Calculated properties

Calculations on Co2 Hf1 Si2 in I4/mmm ((100) plane strained biaxially by +0.75%) with PBEsol yield a lowest zone-center optical phonon frequency (negative if imaginary) of 140.4 cm-1.

Calculations on Al1 Au3 Zn2 in Cmmm with r2SCAN (remark: without LO-TO splitting) yield a highest Γ-point phonon frequency of 252 cm-1.

Calculations on zinc sulfide in P6_3mc with HSE06 yield a calculated lowest direct band-gap energy E_dir of 3.287 eV. Experimentally, ZnS (cubic, F-43m) has a band gap of 3.68 eV (298 K).

Calculations on Ag1 Rh1 W2 in Pmm2 with PET-OMat-S (machine-learned potential) (remark: without LO-TO splitting) yield a highest Γ-point phonon frequency of 210 cm-1.

With HSE06, we obtain for rock-salt lead telluride a V/N of 34.6 Å³ per atom. Experiment gives PbTe (Fm-3m) a volume of 33.60 Å³/atom (diffraction).

Calculations on BeAg2GeTe3Se in P1 with PBEsol yield a V/N of 26.4 Å³ per atom.

With PET-OMat-S (machine-learned potential), we obtain for Ta2RuNi in P4/mmm an incompressibility of 223 GPa.

Calculations on Mo2 Rh1 in Fd-3m with r2SCAN (remark: without LO-TO splitting) yield a highest Γ-point phonon frequency of 270 cm-1.